Simulation summary

[PBE+D3(BJ)] Re4S5Te3 [Pm]: electronic density of states near the Fermi level (within about 0.4 eV) = 0.329 states/eV per atom
[PBEsol] In2GaAsSb2 [C2/m], C2 order with 50% unlike pairs: electronic density of states near the Fermi level (within about 0.4 eV) = 0.506 states/eV per atom, total energy with respect to the Imm2-ordered phase = -3.939 meV atom⁻¹
[PBE] C7Si5 [C2, #5]: electronic density of states near the Fermi level (within about 0.4 eV) = 0.044 states/eV per atom
[r²SCAN+D3(BJ)] Nb3AlC2 [P63/mmc], -1% biaxial strain in the (0001) plane: electronic density of states near the Fermi level (within about 0.4 eV) = 0.238 states/eV per atom
[rSCAN] NbO4V [Cmmm, #65] (remark: not the ground state; doubtful): electronic density of states near the Fermi level (within about 0.4 eV) = 0.595 states/eV per atom
[LDA (VWN)] HfRe2 [P6_3/mmc, #194]: electronic density of states near the Fermi level (within about 0.4 eV) = 0.871 states/eV per atom
[LDA (VWN)] F3FeK [P4/mmm, #123]: electronic density of states near the Fermi level (within about 0.4 eV) = 0.661 states/eV per atom, highest spin moment of any atom = 3.493 μ_B; vs experimental value: F3FeK (perovskite, Pm-3m): ordered moment = 4.4 μB (for Fe, neutron diffraction)
[LDA] LiNaNi4O6 [P-3m1, #164]: electronic density of states near the Fermi level (within about 0.4 eV) = 0.776 states/eV per atom, electron spin polarization in an energy window around EF = -7.20 %, highest spin moment of any atom = 0.842 μ_B
[r2SCAN] CsMn2P2 [I4/mmm, #139], spins alternating (110) planes: electronic density of states near the Fermi level (within about 0.4 eV) = 0.580 states/eV per atom, highest spin moment of any atom = 2.663 μ_B; vs experimental value: CsMn2P2 (I4/mmm): ordered moment = 2.94 μB (for Mn, 3.5 K, neutron powder diffraction)
[PBEsol] C4Hf2NbTa [P4mm, #99]: electronic density of states near the Fermi level (within about 0.4 eV) = 0.276 states/eV per atom
[LDA] MoS8Ta2W [Cm, #8]: electronic density of states near the Fermi level (within about 0.4 eV) = 0.413 states/eV per atom
[PBEsol] C3Hf4N3Ti2 [Pm, #6], +6.75% shear strain between [001] and [010]: electronic density of states near the Fermi level (within about 0.4 eV) = 0.268 states/eV per atom, strain energy = 32.24 meV atom⁻¹, shear stress = 13.67 GPa
[PBEsol] Fe8Hf3W [P3m1, #156]: electronic density of states near the Fermi level (within about 0.4 eV) = 1.176 states/eV per atom, electron spin polarization in an energy window around EF = -4.29 %, highest spin moment of any atom = 1.657 μ_B
[r²SCAN+D3(BJ)] As2Ga3Sb [P2/m, #10]: electronic density of states near the Fermi level (within about 0.4 eV) = 0.451 states/eV per atom
[WC] AlC2Ti3 [P6_3/mmc, #194]: electronic density of states near the Fermi level (within about 0.4 eV) = 0.322 states/eV per atom
[PBEsol] C6TaV4W [P-6, #174], +1.6% biaxial strain in the (0001) plane, other dimensions held: electronic density of states near the Fermi level (within about 0.4 eV) = 0.866 states/eV per atom, strain energy = 10.25 meV atom⁻¹, half-trace of the in-plane stress tensor (compression negative) = 10.49 GPa